First-principles data

At the PET-OMat-S (machine-learned potential) level, orthorhombic Fe<sub>2</sub>CoNi [Pmmm] shows a volume of 11.3 Å³ per atom.
According to PET-OMat-S (machine-learned potential), trigonal ordered Sn<sub>0.25</sub>Ge<sub>0.75</sub> [P-3m1] has a volume of 27.0 Å³ per atom.
According to PBEsol, Hf2SrBaO6 [Fm-3m, #225] has a volume of 14.2 Å³ per atom.
According to PBEsol, triclinic In<sub>6</sub>GaB<sub>2</sub>Al<sub>3</sub>Sb<sub>12</sub> [P1] has a volume of 29.6 Å³ per atom.
At the PBE+D3(BJ) level, InSbTe3 [R3m] shows a volume of 30.8 Å³ per atom.
At the PET-OMat-S (machine-learned potential) level, tetragonal tin tungstate [I4<sub>1</sub>md] shows a volume of 12.5 Å³ per atom. As measured, SnWO4 (Pnna) has a volume of 13.65 Å³/atom (diffraction).
At the rev-vdW-DF2 level, rhombohedral SnBiSbTe<sub>4</sub> [R3m] shows a volume of 33.4 Å³ per atom.
At the PBEsol level, Tl3SiF7 [P4/mbm] shows a volume of 16.3 Å³ per atom.
According to PBEsol, monoclinic In<sub>3</sub>AlGa<sub>2</sub>N<sub>6</sub> [Cm] has a volume of 13.2 Å³ per atom.
According to PBE, rhombohedral Li<sub>2</sub>HfWO<sub>6</sub> [R3] has a volume of 10.9 Å³ per atom.
According to PBEsol+U, tetragonal Ag<sub>3</sub>CrO<sub>4</sub>Br [P4/nmm] has a volume of 16.1 Å³ per atom.
At the MACE-MPA-0 (machine-learned potential) level, tetragonal yttrium oxytelluride [I4/mmm] shows a volume of 19.3 Å³ per atom.